First-principles data

Y8C4Bi (C2/m, No. 12), neutral C-site vacancy (site 2 of 2), 26-atom supercell, elemental reference states | r2SCAN+SOC (remark: doubtful: it includes the strain energy of another functional's geometry) | formation enthalpy: 1.65 eV
Ra2CuPoO6 (Fm-3m), Sb substituting for Po, 1 in 4 | PBEsol (remark: doubtful) | substitution energy E_sub: -1.41 eV
RbSO2H (C2/m, No. 12) | HSE06 | calculated widest gap in the density of states around EF: 4.676 eV | calculated energy separation between the highest filled and lowest empty states: 4.676 eV
Sn2In3RhSc3 (P-62m, No. 189) | HISS | calculated band gap Eg: 0.00 eV
ZnCu6Pd (P-6m2, No. 187), Sn incorporated on the Zn sublattice, sublattice concentration 1/6 | HSE06 | substitution energy E_sub: 0.05 eV
IrCs2ClBr5 (I4mm, No. 107) | r2SCAN | lattice parameter along the a axis: 7.467 Å | c: 10.93 Å
Ba2SH2 (P-3m1) | TPSS | electron effective mass m*: 0.72 m₀
PdSe2 (palladium diselenide) (Pbca, No. 61), Lu incorporated on the Pd sublattice, sublattice concentration 1/8 | HSE06 (remark: doubtful: it includes the strain energy of another functional's geometry) | substitution energy E_sub: -3.01 eV
SrMnF6 (R-3m) | HSE06 | calculated widest gap in the density of states around EF: 5.372 eV | calculated energy separation between the highest filled and lowest empty states: 5.372 eV | largest atomic spin magnetic moment: 2.650 μB
PtPd3Ga4 (R3), Al substituting for Ga (next to 6 Ga, 6 Pd and 1 Pt), 1 in 16 | r2SCAN+SOC | D(E) averaged from about 0.4 eV below to about 0.4 eV above EF: 0.248 states/eV per atom
GaTi3C (Cmmm, No. 65), neutral Ti-site vacancy (site 3 of 3), 30 atoms/cell | r2SCAN | average outward displacement of the defect's nearest neighbors: -0.114 Å | displacement d_max of the most displaced host atom: 0.245 Å
MoTe2 (molybdenum(IV) telluride) (P-6m2, No. 187), nanosheet, 4-layer slab | LDA | conduction band minimum below the vacuum level: 4.02 eV; vs observed: MoTe2 (P63/mmc): electron affinity 4.14 eV (film, 5.6 nm, UPS valence edge combined with the Tauc gap)
PdRh4 (Immm, No. 71), (001) surface, 6.7 Å thin film | r2SCAN | nearest-neighbor distance averaged over all atoms: 2.570 Å | extent of the slab's atomic coordinates along the surface normal: 5.178 Å | shortest interatomic contact: 2.565 Å
perovskite VScO3, (001) surface, 5.0 Å thin film | r2SCAN+rVV10 | conduction band minimum below the vacuum level: 3.60 eV
NiAgCu2 (R3m), (11-20) surface, 6.6 Å film | HSE06 | D(E) averaged from about 0.2 eV below to about 0.2 eV above EF: 0.220 states/eV per atom | DOS spin polarization near EF: -2.66 % | largest atomic spin magnetic moment: 1.041 μB
Al2IrLa (R3m, No. 160) | PBEsol | D(E) averaged from about 0.4 eV below to about 0.4 eV above EF: 0.676 states/eV per atom
YSc3Al2N6 (Cm) | r2SCAN | mean atomic volume: 11.0 A^3/atom
VTi3Te8 (R-3m, No. 166), nanosheet, 2-layer slab | PBEsol+DMFT | largest long-lived d-shell local moment in the paramagnetic state: 1.713 μB | maximum instantaneous local moment of a d shell: 2.399 μB | quasiparticle mass renormalisation: 2.388
Mg3YLu3Co2 (Pm) | OFR2 (remark: doubtful: it includes the strain energy of another functional's geometry) | heat of formation: -0.14 eV atom⁻¹
Hf4CN (I4_1md, No. 109), (100) surface, 11.3 Å thin film | LDA (remark: doubtful: it includes the strain energy of another functional's geometry) | surface energy γ: 2.71 J m-2
MgYIn (P31m), Al substituting for Mg, 1 in 9 | r2SCAN | D(E) averaged from about 0.4 eV below to about 0.4 eV above EF: 0.373 states/eV per atom
CsFeF3 (Pm-3m) | PBEsol | D(E) averaged from about 0.4 eV below to about 0.4 eV above EF: 0.688 states/eV per atom | DOS spin polarization near EF: -100 % | largest atomic spin magnetic moment: 3.560 μB
UCu2P2 (P-3m1), (11-20) surface, 5.8 Å film | PBEsol | work function φ: 3.76 eV
Sr3NBi (Pm-3m), As substituting for N, 1 in 7 | r2SCAN | substitution energy E_sub: 0.24 eV